Q: What does r²SCAN+rVV10 give for NaNO2 (Imm2)?
A: The cohesive energy is 3.88 eV per atom.

Q: What does BEEF-vdW give for tetragonal Ta2Mn3O8 (#88)?
A: The spin moment of Mn is 4.18 μB.

Experiment gives PtSi (Pnma) a formation enthalpy of -120 kJ/mol, or -0.62 eV/atom (298.15 K).
Q: What does PET-OMATPES (a learned potential that was trained on r²SCAN), at its own relaxed structure and not DFT's give for orthorhombic platinum silicide?
A: The formation energy is -0.7 eV per atom.

As measured, LiFePO4 (Pnma) has a volume of 10.39 Å³/atom (293 K, diffraction).
Task: estimate the BLYP result for triphylite (lithium iron phosphate).
Answer: volume 11 Å³ per atom

Experiment gives Au (Fm-3m) a = 4.07 Å (fcc, 298 K).
Task: estimate the revPBE+D3 result for Au (Fm-3m).
Answer: lattice constant a 4.078 Å

Experimentally, MnB2 (P6/mmm) has a saturation moment per atom of 0.0633 μB (AlB2 type).
Q: What does optB86b-vdW give for AlB2-type MnB2 (P6/mmm) (remark: in its own antiferromagnetic order)?
A: The net magnetic moment is 0.0 μB per atom.

Task: estimate the HSE result for KH (Fm-3m).
Answer: calculated band gap 4.5 eV

Task: estimate the revPBE+D3 result for tetragonal potassium copper fluoride (#140).
Answer: formation energy -2.0 eV per atom

Q: What does r²SCAN+rVV10 give for Na2ZnSn2S6 (Fdd2)?
A: The cohesive energy is 3.52 eV per atom.

As measured, Ag2GeS3 (Cmc21) has a = 11.788, b = 7.075, c = 6.343 Å (300 K, synchrotron powder XRD, on the paper's own axes).
Task: estimate the revTPSS result for Ag2GeS3 (Cmc21).
Answer: lattice constant a 11.478 Å, lattice constant b 7.174 Å and lattice constant c 6.449 Å

Q: What does rVV10 give for tetragonal Au2Y (#139)?
A: The volume is 22 Å³ per atom.

When CsBi4Te6 (C2/m) is measured, the volume is 36.49 Å³/atom (293 K, diffraction).
Q: What does B3LYP give for monoclinic cesium bismuth telluride (CsBi4Te6) (#12) (remark: it relaxed far from the starting structure)?
A: The volume is 42 Å³ per atom.